Simulation summary

ZrAgIn (space group F-43m) by GAM → speed of sound (longitudinal, polycrystalline) 3.903 km/s, transverse elastic wave velocity in the polycrystal 1.946 km/s, θD^el 224.7 K
Ti3ZnC (space group Pm-3m) by PET-OMat-S (machine-learned potential) → speed of sound (longitudinal, polycrystalline) 7.484 km/s, transverse elastic wave velocity in the polycrystal 4.547 km/s, θD^el 613.6 K
CaYCuAl (space group F-43m) by PET-OMat-S (machine-learned potential) → speed of sound (longitudinal, polycrystalline) 4.721 km/s, transverse elastic wave velocity in the polycrystal 2.570 km/s, θD^el 299.0 K
Hf3ZrCN3 (space group Pm-3m) by PET-OMat-S (machine-learned potential) → speed of sound (longitudinal, polycrystalline) 6.219 km/s, transverse elastic wave velocity in the polycrystal 3.639 km/s, θD^el 524.7 K
ruthenium aluminide (RuAl) (space group R-3m) by PET-OMAD-S (machine-learned potential) → speed of sound (longitudinal, polycrystalline) 6.453 km/s, transverse elastic wave velocity in the polycrystal 3.499 km/s, θD^el 492.4 K
RbZnCdBO3Cl2 (space group R3) by GGA-PBEsol → speed of sound (longitudinal, polycrystalline) 3.674 km/s, transverse elastic wave velocity in the polycrystal 1.864 km/s, θD^el 218.4 K
rocksalt gallium nitride by GGA-PBEsol → speed of sound (longitudinal, polycrystalline) 7.677 km/s, transverse elastic wave velocity in the polycrystal 4.552 km/s, θD^el 710.8 K; vs measured: GaN (P63mc): longitudinal speed of sound 7.799 km/s (single crystal, average of measured single-crystal elastic constants), transverse speed of sound 4.44 km/s (from the single-crystal elastic constants), Debye temperature 608 K
YCoNi3Sn (space group P2/m) by GGA-PBEsol → speed of sound (longitudinal, polycrystalline) 5.484 km/s, transverse elastic wave velocity in the polycrystal 2.946 km/s, θD^el 400.1 K
BaAgI2Br (space group C2) by GGA-PBEsol → speed of sound (longitudinal, polycrystalline) 2.428 km/s, transverse elastic wave velocity in the polycrystal 1.173 km/s, θD^el 117.9 K
AgInSn (space group Pmc21) by GGA-PBEsol → speed of sound (longitudinal, polycrystalline) 3.317 km/s, transverse elastic wave velocity in the polycrystal 1.524 km/s, θD^el 180.8 K
CaTiZnGa (space group F-43m) by GGA-PBEsol → speed of sound (longitudinal, polycrystalline) 4.672 km/s, transverse elastic wave velocity in the polycrystal 2.439 km/s, θD^el 306.3 K
MoFe2Rh (space group I4/mmm) by r²SCAN (remark: doubtful) → speed of sound (longitudinal, polycrystalline) 5.453 km/s, transverse elastic wave velocity in the polycrystal 2.564 km/s, θD^el 362.8 K
Eu2Bi3 (space group Immm) by r²SCAN → speed of sound (longitudinal, polycrystalline) 2.753 km/s, transverse elastic wave velocity in the polycrystal 1.536 km/s, θD^el 157.6 K
SrSnV2O8 (space group P-3m1) by GGA-PBEsol (remark: doubtful: two programs disagree under PBEsol) → speed of sound (longitudinal, polycrystalline) 5.211 km/s
BaTiMnAs2O (space group Pmmm) by GGA-PBEsol → speed of sound (longitudinal, polycrystalline) 4.712 km/s, transverse elastic wave velocity in the polycrystal 2.680 km/s, θD^el 334.8 K
Mg2AuAs (space group Fm-3m) by MACE-MPA-0 (machine-learned potential) → speed of sound (longitudinal, polycrystalline) 3.385 km/s, transverse elastic wave velocity in the polycrystal 1.137 km/s, θD^el 144.2 K
CaPdAg4 (space group F-43m) by SevenNet-l3i5 (machine-learned potential) → speed of sound (longitudinal, polycrystalline) 3.640 km/s, transverse elastic wave velocity in the polycrystal 1.774 km/s, θD^el 219.2 K
SrPb3S4 (space group Pm-3m) by GGA-PBEsol → speed of sound (longitudinal, polycrystalline) 3.872 km/s, transverse elastic wave velocity in the polycrystal 2.165 km/s, θD^el 242.4 K
ordered Ge0.5SiSn0.5PbC2 (space group P1) by GGA-PBEsol → speed of sound (longitudinal, polycrystalline) 5.534 km/s, transverse elastic wave velocity in the polycrystal 3.266 km/s, θD^el 427.2 K
rock-salt BaO (space group Fm-3m) by GGA-PBEsol → speed of sound (longitudinal, polycrystalline) 4.571 km/s, transverse elastic wave velocity in the polycrystal 2.474 km/s, θD^el 299.5 K; vs measured: longitudinal speed of sound 4.523 km/s (rock salt, 298 K, adiabatic, Hill average of single-crystal constants, ultrasonic pulse), transverse speed of sound 2.43 km/s (rock salt, polycrystal), Debye temperature 291.6 K (rock salt, 298 K, from elastic constants, Hill average of single-crystal constants)
Ba4Mg3ZnGe4 (space group I-42m) by GGA-PBEsol → speed of sound (longitudinal, polycrystalline) 3.689 km/s, transverse elastic wave velocity in the polycrystal 2.204 km/s, θD^el 241.8 K
Cs2KRuH6 (space group Fm-3m) by MACE-MPA-0 (machine-learned potential) → speed of sound (longitudinal, polycrystalline) 3.216 km/s, transverse elastic wave velocity in the polycrystal 1.689 km/s, θD^el 218.7 K
InAl2P2As (space group Cm) by r²SCAN → speed of sound (longitudinal, polycrystalline) 6.075 km/s, transverse elastic wave velocity in the polycrystal 3.429 km/s, θD^el 400.2 K
Ta3Ag (space group Pm-3n) by PET-OMAD-S (machine-learned potential) → speed of sound (longitudinal, polycrystalline) 4.086 km/s, transverse elastic wave velocity in the polycrystal 1.897 km/s, θD^el 245.9 K
In5Sn (space group C2/m) by r²SCAN → speed of sound (longitudinal, polycrystalline) 2.626 km/s, transverse elastic wave velocity in the polycrystal 0.982 km/s, θD^el 111.1 K
VIrO4 (space group Cmmm) by GGA-PBEsol → speed of sound (longitudinal, polycrystalline) 6.885 km/s, transverse elastic wave velocity in the polycrystal 3.312 km/s, θD^el 512.6 K
Co3Ga2Ge (space group Cmmm) by GGA-PBEsol → speed of sound (longitudinal, polycrystalline) 5.557 km/s, transverse elastic wave velocity in the polycrystal 2.769 km/s, θD^el 408.7 K
Ra2ZnWO6 (space group Fm-3m) by PET-MAD-S 1.6 (machine-learned potential) → speed of sound (longitudinal, polycrystalline) 4.134 km/s, transverse elastic wave velocity in the polycrystal 2.308 km/s, θD^el 315.4 K
Mo2SiGe3 (space group C2) by GGA-PBEsol → speed of sound (longitudinal, polycrystalline) 6.027 km/s, transverse elastic wave velocity in the polycrystal 3.288 km/s, θD^el 448.0 K
Zr6AlGa2N3 (space group C2/m) by GGA-PBEsol → speed of sound (longitudinal, polycrystalline) 6.277 km/s, transverse elastic wave velocity in the polycrystal 3.532 km/s, θD^el 465.8 K
ordered HfSn0.5Ge0.5O4 (space group C222) by GGA-PBEsol → speed of sound (longitudinal, polycrystalline) 5.878 km/s, transverse elastic wave velocity in the polycrystal 2.677 km/s, θD^el 381.3 K
Cr3W5 (space group Im-3m) by PET-OMat-S (machine-learned potential) → speed of sound (longitudinal, polycrystalline) 5.342 km/s, transverse elastic wave velocity in the polycrystal 2.867 km/s, θD^el 390.5 K